Calculated properties

- Fe2Zn3 (I4/mmm, #139): r²SCAN volume 12.8 A^3/atom
- Co4Pt (I4/m, #87): r²SCAN E_form -0.04 eV/atom
- Fe2Co2Al7 (C2/m, #12): r²SCAN bulk modulus B 137 GPa
- hexagonal magnesium boronitride: r²SCAN ρ 2.41 g/cm^3, formation energy ΔEcp relative to the most competing phases 16 meV/atom, atomization energy per atom 4.71 eV/atom [experiment: density = 2.4 g/cm³ (hexagonal, Mg3BN3(I), low-pressure phase, calculated from lattice parameters)]
- Y2RhGa3 (Cm): HSE06 calculated bandgap energy 0.00 eV
- chalcopyrite CdSiAs2 (I-42d): diffusion Monte Carlo on cohesion (with LDA's fixed nodes, against r²SCAN) change in cohesive energy on going from DFT to diffusion QMC -0.03 eV/atom
- Magnéli phase V5O9: r²SCAN+U volume 10.1 A^3/atom [experiment: volume = 10.09 Å³/atom (diffraction)]
- ilmenite sodium metaantimonate (R-3, #148): AFQMC on cohesion (with the RPA's size correction) atomisation energy per atom calculated with AFQMC 4.19 eV/atom, relative correlation contribution to the cohesive energy 49 %
- BaSrNBr (R-3m, #166): AFQMC on cohesion (with the RPA's size correction) atomisation energy per atom calculated with AFQMC 3.92 eV/atom, relative correlation contribution to the cohesive energy 44 %
- FeZrTaO6 (P4_2nm, #102): r²SCAN+U bulk modulus B 216 GPa
- FeCo7 (Im-3m, #229), reaction: uptake_S: the RPA on a reaction (on r²SCAN's orbitals) energy released on reaction with solid S (RPA) 0.96 eV per S atom
- HfSbTe (Immm, #71): the RPA on the bulk modulus (on r²SCAN's orbitals) bulk modulus K calculated within the RPA 86.3 GPa
- SrMn2Sb2 (I4/mmm, #139): r²SCAN volume 26.6 A^3/atom
- PZT 20/80 (Pb5ZrTi4O15) (P4, #75): r²SCAN+rVV10 E_form -2.63 eV/atom
- KAsF6 (R-3): r²SCAN E_form -2.65 eV/atom
- cubic quadruple perovskite SrMn7O12: r²SCAN+U bulk modulus B 197 GPa
- AgAuO2 (P21/c): the RPA on formation and cohesion (on r²SCAN's orbitals) formation energy from exact exchange plus RPA correlation (EXX+RPA) -0.13 eV/atom, cohesive energy E_coh from ACFDT-RPA 2.86 eV/atom
- LiPtH3 (Cmcm): r²SCAN shear modulus of elasticity 15 GPa, tensile modulus 37 GPa
- gadolinium orthoaluminate perovskite (Pnma, #62): r²SCAN volume 10.4 A^3/atom [experiment: volume = 10.38 Å³/atom (295 K, diffraction)]
- TiCrC2 (R-3m, #166): PBEsol shear modulus of elasticity 213 GPa, tensile modulus 520 GPa
- BaSc2F8 (C2, #5): r²SCAN ρ 3.85 g/cm^3, formation energy ΔEcp relative to the most competing phases 23 meV/atom, atomization energy per atom 5.80 eV/atom
- (113) Mg4TeSe2S surface (P-4m2, #115): r²SCAN surface energy γ 0.60 J/m2
- InAlSb2 (I-42d): r²SCAN+rVV10 ρ 5.05 g/cm^3, formation energy ΔEcp relative to the most competing phases -2 meV/atom, atomization energy per atom 3.22 eV/atom
- (230) Mg3ZnS4 surface (Pmn2_1, #31): r²SCAN surface energy γ 0.59 J/m2